Computed values

Calculations on orthorhombic InGaAlP3 (indium gallium aluminum phosphide) (#36) with DFT (PBEsol) (remark: doubtful) yield a static dielectric constant κ of 12. Calculations on monoclinic Na3CrMo2O6 (sodium chromium molybdenum oxide) (#12) with OFR2 (remark: not the ground state) yield a magnetic moment per atom of 0.2 μB/atom. With r2SCAN+D3(BJ), we obtain for 2H-WS2 (P63/mmc) (+0.75% uniaxial strain along [11-20]) (remark: without LO-TO splitting) a maximum zone-center phonon frequency (no LO-TO splitting) of 442 1/cm. In the lab, WS2 (P63/mmc) shows a highest zone-centre phonon of 438 cm⁻¹ (at 300 K, by infrared reflectance, on a pressed pellet). With bond-order (force field), we obtain for monoclinic Cd6Te5Se (#8) ((010) biaxial strain, ε = +1.5%) a cell volume per atom of 33 Å³/atom.